Simulation summary

At the EAM (force field) level, orthorhombic AlAu2Ag6 (Immm) shows a bulk modulus of 115 GPa.

According to PBEsol, Cu substituting for Sn (site 1 of 2) in CdSn3Te4 (P4/mmm) (1 in 12) has a substitution energy of 1.05 eV.

According to optB88-vdW, a freestanding sheet of monoclinic PtTiSe4 (C2/m) (3 layers) has an electron affinity of 4.99 eV.

According to MS-B86bl, the (11-20) face of rhombohedral Zn3Mg2S2Te3 (R3m) (8.4 Å film) has an ionization energy of 5.54 eV.

According to AM05, the (100) face of tetragonal InZn2La2 (P4/mbm) (10.8 Å film) (remark: doubtful: it includes the strain energy of another functional's geometry) has a surface energy of 1.18 J/m2.

At the PBEsol level, the (11-20) face of rhombohedral BiSn2Au (R3m) (6.4 Å film) (remark: doubtful) shows a density of states within about 0.2 eV of the Fermi level of 0.447 states/eV per atom.

According to PBEsol+D3(BJ), cubic silver tetracyanoborate (P-43m) has a calculated widest gap near the Fermi level of 4.299 eV and a calculated gap between filled and empty levels of 4.299 eV.

At the PBEsol level, orthorhombic RuCr3V3Mn (Pmmm) shows a mean distance from Mn to its 8 nearest neighbours of 2.470 Å.

According to r²SCAN, hexagonal VRbBr3 (P6_3/mmc) has a lattice constant a of 7.454 Å, a lattice constant c of 6.451 Å, a density of 4.024 g/cm³, a mean distance to the nearest neighbour of 2.861 Å and a shortest distance between two atoms of 2.644 Å. As measured, it has a = 7.408, c = 6.28 Å (diffraction).

At the HSE06 level, selenium at the carbon position (Se_C) in tetragonal magnesium acetylide (P4_2/mnm) (1 in 32) shows a lattice constant a of 3.999 Å, a lattice constant c of 4.925 Å, a mean distance from the doped site to its nearest neighbour of 1.768 Å and a change in volume per atom of 3.078 %.

According to PBEsol, a neutral indium monovacancy (V_In) (site 5 of 6) in monoclinic AlIn6As2Sb5 (Cm) (42-atom cell, from the pure elements) (remark: doubtful: it relaxed to a cell whose proportions differ from the given one's by over 8%) has a formation energy of 2.23 eV.

At the MACE-MPA-0 (machine-learned potential) level, orthorhombic ordered Hf1.5Ti0.5Ru (Amm2) shows a formation energy of -0.47 eV/atom.

According to r²SCAN, GaAl2N2P (P3m1) has a density of states within about 0.4 eV of the Fermi level of 0.064 states/eV per atom.

According to LDA, orthorhombic Zn4AgCu3Li (Imm2) (remark: doubtful: it includes the strain energy of another functional's geometry) has an energy of mixing from LiAg4Zn4 and LiCu4Zn4 in the I4/mmm structure of 16.87 meV/atom.

According to r²SCAN, the (10-10) face of rhombohedral AlZn2PdY4 (R-3m) (7.2 Å film) has a density of states within about 0.2 eV of the Fermi level of 0.826 states/eV per atom.

At the r2SCAN+SOC level, the (10-10) face of rhombohedral HfScP2 (R-3m) (10.6 Å film) (remark: doubtful: it includes the strain energy of another functional's geometry) shows a surface energy of 2.11 J/m2.

At the HISS level, tungsten at the vanadium position (W_V) in rhombohedral MoVTi2C4 (R3m) (1 in 4) shows a density of states within about 0.4 eV of the Fermi level of 0.244 states/eV per atom.

At the HISS+SOC level, a neutral copper-on-aluminum antisite (Cu_Al) (14-fold site) in orthorhombic Al2CuIr (Cmme) (32-atom cell) shows a density of states within about 0.4 eV of the Fermi level of 0.136 states/eV per atom.

At the HSE06 level, tin at the arsenic position (Sn_As) in trigonal GaIn2P2As (P-3m1) (1 in 4) (remark: doubtful) shows a substitution energy of 0.41 eV.

At the PBEsol level, orthorhombic Pd3FeLa2As4 (C222) (remark: not the ground state) shows a density of states within about 0.4 eV of the Fermi level of 0.561 states/eV per atom, a spin polarisation near the Fermi level of -29.10 % and a largest spin moment on one atom of 2.077 μB.

According to SOGGA, Hf substituting for Mo in A15 Mo3Sn (Pm-3n) (1 in 24) has a substitution energy of -0.72 eV.

According to N12, antimony at the cadmium position (Sb_Cd) in monoclinic Zn4CdSeTe4 (Cm) (1 in 5) has a net spin moment of the cell of 0.985 μB and a largest spin moment on one atom of 0.222 μB.

At the r²SCAN level, monoclinic Cd3PbSe2S2 (Cm) shows a hole mass (harmonic mean over directions) of 0.917 m_e, a shear modulus (Hill average) of 11.16 GPa, a Young's modulus (Hill average) of 30.38 GPa, an energy of mixing from PbCd3S4 and PbCd3Se4 in the Cm structure of -9.785 meV/atom, a Poisson's ratio (Hill average) of 0.362 and a longitudinal speed of sound in a polycrystal of 3.011 km/s.

According to PBEsol, calcium at the plutonium position (Ca_Pu) in C15 Ir2Pu (1 in 8) has a substitution energy of 0.77 eV.

At the PBE0-1/3 level, a neutral mercury monovacancy (V_Hg) (site 1 of 3) in pinchite (Hg5O4Cl2) (44-atom cell) shows a calculated gap between filled and empty levels of 1.727 eV, a net spin moment of the cell of 2 μB and a largest spin moment on one atom of 0.787 μB.

At the rev-vdW-DF2 level, D022 Pd3Nb shows a density of states within about 0.4 eV of the Fermi level of 0.519 states/eV per atom.

According to SCAN+rVV10, gold at the tin position (Au_Sn) in A15 triniobium tin (1 in 8) has a density of states within about 0.4 eV of the Fermi level of 1.063 states/eV per atom.

At the PET-OMat-S (machine-learned potential) level, a neutral germanium monovacancy (V_Ge) (4-fold site) in tetragonal Rh4HfLa2Ge3 (P-4m2) (30-atom cell, from the pure elements) shows a formation energy of 2.77 eV.

At the WC level, the (10-10) face of hexagonal Au3Pd3Mg (P6_3/m) (12.8 Å film) shows a density of states within about 0.2 eV of the Fermi level of 0.289 states/eV per atom.

According to LDA, the (110) face of tetragonal Zr5Sc4 (I4/mmm) (13.5 Å film) has a work function of 2.65 eV.

According to rVV10, Sb2S3 (P-1) has a hole mass (harmonic mean over directions) of 1.798 m_e.

At the MACE-MPA-0+D3(BJ) (machine-learned potential) level, germanium at the phosphorus position (Ge_P) (next to 4 In) in tetragonal GaInPAs (P-4m2) (1 in 8) shows a substitution energy of 0.95 eV.